DFT results

r2SCAN meta-GGA run on ordered MgSb0.5P1.5 (space group No. 36) finished: theoretical density = 2.927 g/cm³, average distance from each atom to its closest neighbor = 2.482 angstrom, unit cell dimension a = 12.43 angstrom, b lattice parameter = 7.159 angstrom, lattice parameter c = 6.713 angstrom, average P-site bond length (4 nearest neighbors) = 2.530 angstrom
GGA-PBEsol run on Cd5S2SeTe2 (space group No. 166) finished: formation energy = -0.38 eV/atom
HSE06 hybrid DFT run on Zr-Os-Co-Ga compound ZrOsCoGa (space group No. 216), in the ZrFeCoGa lattice (remark: doubtful) finished: computed smallest valence-to-conduction band gap at the same k-point = 0.622 eV
MACE-MPA-0 (machine-learned potential) run on hcp Cu, biaxial ε∥ = +4.5%, (0001) plane finished: E_strain = 33.44 meV atom⁻¹, ⟨σ∥⟩ (tension positive) = 8.791 GPa
HSE06@PBE run on BaHfNaNbO6 (space group No. 216) finished: computed smallest valence-to-conduction band gap at the same k-point = 4.332 eV
sX-LDA run on tungsten molybdenum selenide W2MoSe6 (space group No. 187), biaxial ε∥ = +0.75%, (0001) plane finished: computed smallest valence-to-conduction band gap at the same k-point = 1.472 eV
r2SCAN meta-GGA run on CuMgSTe (space group No. 123), under 4.5 GPa pressure (remark: doubtful) finished: reflectance at 589 nm = 21.02 %
PET-MAD-S 1.6 (machine-learned potential) run on lutetium aluminum carbide LuAlC (space group No. 63) finished: polycrystalline shear modulus in the Voigt-Reuss-Hill approximation = 95.13 GPa, Young's modulus (Voigt–Reuss–Hill average) = 217.6 GPa, Poisson's ratio (Voigt–Reuss–Hill average) = 0.144, polycrystalline longitudinal elastic wave velocity vl = 5.415 km s⁻¹, transverse acoustic velocity vT in polycrystalline form = 3.493 km s⁻¹, Debye temperature derived from elastic moduli = 460.9 K
HSE06 hybrid DFT run on B-O5Ta2, biaxial ε∥ = +1%, (100) plane finished: average volume per atom = 12.2 Å³ per atom; vs observed: unstrained O5Ta2 (Pmmm): volume = 12.73 Å³/atom (diffraction)
LDA+SOC run on UPd2Si2 (space group I4/mmm), +1.2% biaxial strain in the (001) plane finished: computed band gap = 0.00 eV; vs observed: unstrained UPd2Si2 (ThCr2Si2 type, I4/mmm): band gap = 0 eV (a metal, no gap)
DFT-LDA run on C16H12N2O8PtS4 (space group No. 2) finished: computed smallest valence-to-conduction band gap at the same k-point = 1.046 eV
HSEsol run on As4HfNbTi4Zr2 (space group No. 38) finished: D(E) averaged from about 0.4 eV below to about 0.4 eV above EF = 0.436 states/eV per atom